Calculated properties

CoNiGe2 (Pmn21), ε_biax = -2% in the (001) plane | GGA-PBE | V/N: 13.2 Å³/atom
ZnLiAl (P4mm) | PET-MAD-S 1.6 (machine-learned potential) | V/N: 16.6 Å³/atom
Au4InBi (R3), under uniaxial strain of -1.5% in the [0001] direction | LDA | V/N: 19.8 Å³/atom
NiSiN2 (P3m1) | GGA-PBEsol | V/N: 9.7 Å³/atom
LiCaGaAs2 (P3m1) | PBE+D3 | V/N: 21.1 Å³/atom
Sr2ZrHfO6 (Amm2), input geometry with Cm symmetry | MACE-MPA-0 (machine-learned potential) | V/N: 14.6 Å³/atom
Cu3SbS4 (I-43m) | GGA-PBEsol | V/N: 16.6 Å³/atom [measured: Cu3SbS4 (I-42m): volume = 19.49 Å³/atom (diffraction)]
CoCu3 (I4/mmm) | EAM (force field) | V/N: 11.6 Å³/atom